Computed values

Experiment gives FeSb2 (Pnnm) a band gap of 0.05 eV. Within rVV10, iron antimonide (FeSb2) (Pnnm, #58) (relaxed from Pnn2) is found to have a calculated VBM–CBM gap of 0.00 eV.
Within rev-vdW-DF2, CdSnSTe (R3m, #160) (using the SnGeSTe cell parameters) is found to have a mean nearest-neighbour (NN) spacing of 2.883 Å and a mean distance between the cadmium site and the 6 closest atoms of 2.919 Å.
Within MACE-MPA-0 (machine-learned potential), silver copper nickel germanide (Ag4CuNiGe2) (Pmm2, #25) is found to have a wavenumber of the lowest-lying optical phonon at the Brillouin zone centre (negative if imaginary) of 14.92 1/cm.
In experiments on Ni (Fm-3m), the volume is 10.94 Å³/atom (293 K, diffraction). hcp Ni (P63/mmc) was studied in LDA, where its V/N equals 10.1 Å³/atom.
Within PBEsol, Ta2Nb3N5 (P-6m2) (-0.8% biaxial strain in the (0001) plane) is found to have a density of electronic states g(E) within roughly 0.2 eV on either side of the Fermi level of 0.076 states/eV per atom, a strain energy of 3.575 meV per atom and a direction-averaged in-plane stress σ_ip (positive for tension) of -6.536 GPa.
In the lab, ZnS (zincblende, F-43m) shows a band gap of 3.8 eV (direct). 21R-ZnS (initial space group R3m, form 1) was studied in HSE06, where its calculated direct gap E_g,dir equals 3.438 eV.
Ga2NAs (P-4m2, #115) was studied in PBEsol, where its V/N equals 16.6 Å³/atom.
Measurements on unstrained TiSi2 (Fddd) find a band gap of 0 eV (a metal, no gap). C54-TiSi2 ((001) plane strained biaxially by +2.4%) was studied in PBE, where its calculated VBM–CBM gap equals 0.00 eV.
Within PBE, MoV2 (Fd-3m) is found to have a V/N of 14.3 Å³/atom.
When unstrained BN (hexagonal, AA' stacking, P63/mmc) is measured, the highest zone-centre phonon is 1366 cm⁻¹ (Raman spectroscopy). Within rev-vdW-DF2, BN (P-6m2) (+4.5% biaxial strain in the (0001) plane) (remark: without LO-TO splitting) is found to have a maximum zone-center phonon frequency (no LO-TO splitting) of 1113 1/cm.
Within PBE, vanadium niobium nitride (VNb3N4) (R-3m, #166) (under 8 GPa pressure) is found to have a ΔV/V_0 of -2.452 %.
Experimentally, unstrained AlAs (zinc blende, F-43m) has a highest zone-centre phonon of 363 cm⁻¹ (Raman). Within PBE+D3(BJ), zinc-blende AlAs (F-43m) (+4.5% uniaxial strain along [001], other dimensions held) (remark: without LO-TO splitting) is found to have a maximum zone-center phonon frequency (no LO-TO splitting) of 343 1/cm.
tin arsenide (Sn3As2) (Pn-3m, #224) (under 1.5 GPa pressure) was studied in PBE (remark: doubtful: the k-mesh, or the interpolation on it, may be too coarse), where its density of electronic states g(E) within roughly 0.2 eV on either side of the Fermi level equals 0.293 states/eV per atom.
Within LDA, CdSiAs2 (P3m1, #156) is found to have a V/N of 23.8 Å³/atom.
Within AM05, lithium tantalum niobium oxide (Li2TaNbO6) (R3, #146) ((0001) plane strained biaxially by +1.6%) is found to have a V/N of 10.9 Å³/atom.
Within PBE+rVV10L, ZrVSi2 (Pmc21) (on the lattice of ZrTiSi2) is found to have a density of electronic states g(E) within roughly 0.2 eV on either side of the Fermi level of 0.696 states/eV per atom.
Within PBEsol, strontium hafnium manganese oxide (Sr2HfMnO6) (P4/mmm, #123) ((001) plane strained biaxially by +2.4%) (remark: not the ground state) is found to have an a of 4.084 Å, a unit-cell edge length c of 7.716 Å, a density of 6.512 g/cm³, a mean nearest-neighbour (NN) spacing of 2.109 Å, a minimum first-shell distance around Hf of 2.042 Å and a longest Hf–X distance (X = first-shell neighbor) of 2.042 Å.
Hf2Ba2O5S (I4/mmm, #139) (under uniaxial strain of -0.75% in the [110] direction) was studied in PBE, where its a equals 5.939 Å, its unit-cell edge length c equals 9.278 Å, its density equals 7.547 g/cm³, its mean nearest-neighbour (NN) spacing equals 2.321 Å, its minimum first-shell distance around O equals 2.098 Å and its longest O–X distance (X = first-shell neighbor) equals 2.133 Å.
Y3In2Ga3 intermetallic (P-6m2, #187) was studied in PET-OMat-S (machine-learned potential), where its elastic stiffness constant C44 equals 28.94 GPa.
Within r2SCAN+D3(BJ), ReSTe (R3m, #160) ((0001) plane strained biaxially by +2%) is found to have an ε_zz (z normal to the (0001) plane) of -2.155 %.
Experiment gives HfN (Fm-3m) a volume of 11.53 Å³/atom (diffraction). HfN (P63/mmc) was studied in RPBE, where its V/N equals 11.9 Å³/atom.
Within PBEsol, LaPt2GeSn (Pmm2) (+1.5% uniaxial strain along [001]) is found to have an a of 4.438 Å, a unit-cell edge length b of 4.443 Å, a unit-cell edge length c of 10.50 Å, a density of 11.56 g/cm³, a mean nearest-neighbour (NN) spacing of 2.709 Å and a minimum first-shell distance around Ge of 2.460 Å.
In the lab, unstrained Mn3IrN (Pm-3m) shows a volume of 11.98 Å³/atom (diffraction). Within PBEsol, manganese iridium nitride (Mn3IrN) (Pm-3m, #221) ((001) plane strained biaxially by +0.5%) (remark: doubtful) is found to have a V/N of 10.3 Å³/atom.
Within HSE06+D3(BJ), Zn3InAlO6 (R3m) (+1% uniaxial strain along [0001]) is found to have a calculated direct gap E_g,dir of 3.045 eV.
Within PBE+D3(BJ), Bi2Sb2SeTe5 (Cm, #8) (under uniaxial strain of +3% in the [010] direction) is found to have a longest Te–X distance (X = first-shell neighbor) of 3.258 Å and a strain averaged over the two transverse directions of -1.022 %.
Within HSE06, an ultrathin sheet of tin oxide (SnO) is found to have a calculated VBM–CBM gap of 3.23 eV.
Measurements on Mo0.5W0.5Se2 (monolayer, P63/mmc) find an optical gap of 1.57 eV (monolayer, 300 K, photoluminescence). Within GLLB-SC, tungsten molybdenum selenide (WMoSe4) (P-6m2, #187) is found to have a calculated VBM–CBM gap of 1.39 eV.
Within r²SCAN, manganese vanadium chromium oxide (Mn2V2CrO8) (Cmce, #64) is found to have a magnetic moment of 0.46 Bohr magnetons per atom.
PdPtSe2S2 (P21/c, #14) ((001) plane strained biaxially by -0.8%) was studied in PBEsol, where its a equals 5.624 Å, its unit-cell edge length b equals 7.934 Å, its unit-cell edge length c equals 5.546 Å, its density equals 7.027 g/cm³, its mean nearest-neighbour (NN) spacing equals 2.280 Å and its minimum first-shell distance around Pd equals 2.319 Å.
Within SevenNet-l3i5 (machine-learned potential), Ge3Sn3N8 (R-3m) (-1% biaxial strain in the (11-20) plane) is found to have a V/N of 11.8 Å³/atom.
Experiment gives LaMg (Pm-3m) a band gap of 0 eV (a metal, no gap). CsCl-type LaMg was studied in r²SCAN, where its calculated VBM–CBM gap equals 0.00 eV.
Mn2Cu2AsSb (P4mm, #99) (under uniaxial strain of +2.4% in the [001] direction) was studied in PBE (remark: not the ground state), where its magnetic moment equals 1.15 Bohr magnetons per atom.